crystal	symmetry	system	method	volume per atom [Å³ per atom]	experiment
zinc-blende TiC	F-43m	-	GFN1-xTB (tight binding)	12.0	TiC (Fm-3m): volume = 10.13 Å³/atom (diffraction)
tetragonal Ag1 Al2 Co1	P4/mmm, no. 123	-2% (001) biaxial strain	PBEsol	13.5	-
tetragonal Al5 Mg2	I4/mmm, no. 139	ε_[110] = -2.4%, uniaxial	PBEsol	17.5	-
hexagonal C1 Sn1	P6₃mc, no. 186	-	PBEsol	15.9	-
orthorhombic Ge1 O4 Ti1	Cmmm, no. 65	-	PET-OMat-S+D3(BJ) (machine-learned potential)	10.1	-
hexagonal ordered MoSe₀.₅Te₁.₅	P-6m2, no. 187	-	rev-vdW-DF2	24.3	-
rhombohedral Fe1 Na1 O6 Y2	R-3, no. 148	ε_[0001] = -1.5%, uniaxial	PBEsol	11.5	-
orthorhombic ordered Sn₀.₇₅Ge₀.₂₅O₂	Cmmm, no. 65	-	PBEsol	11.5	-
monoclinic Ga1 In5 Sb6	C2/m, no. 12	-	PBE	28.2	-
CrNbCN	R3m	-	MACE-MPA-0 (machine-learned potential)	9.7	-
HfTaNi6	P-6m2	-	PBEsol	12.1	-
Mg2CdZnO4	R3m	at 4.5 GPa	PBE	10.4	-
trigonal Co9 Fe1 Mn1 Pt1	P3m1, no. 156	+1% (0001) biaxial strain	PBE	11.8	-
MgCdSTe	R3m	-1% biaxial strain in the (11-20) plane	CHGNet 0.3.0 (machine-learned potential)	29.1	-
CaMnAsBi	I4/mmm	+1.5% biaxial strain in the (001) plane	PBE	24.9	-
orthorhombic N1 Ti1 W1	Pmn2₁, no. 31	-	PBEsol	11.8	-